crystal; space group; case; lab value; theory; calculated band gap [eV]
ZrSiS₄; No. 141; -; -; r2SCAN meta-GGA; 1.86
TiNi2Zn3; P4/mmm; -; -; HISS; 0.00
CaRb₂Se₂O₈; No. 166; under biaxial strain of -2.25% in the (0001) plane, other dimensions fixed; -; TASK; 5.96
Cd4S3Te; Pm; -; -; DFT (PBEsol); 0.31
C₁₁H₇N; No. 4; (001)-plane biaxial strain: +1.5%; -; HSE06+D3(BJ); 3.41
WPdNi2Ge2; P4mm; -; -; DFT-LDA; 0.00
hcp Ru; No. 194; (0001)-plane biaxial strain: -1.6%; unstrained Ru (P63/mmc): band gap 0 eV (a metal, no gap); r2SCAN meta-GGA; 0.00
C₆H₁₆Ga₂Cl₄N₂; No. 2; same cell size and shape as C₆H₁₆Al₂Cl₄N₂; -; HSE06+D3; 6.23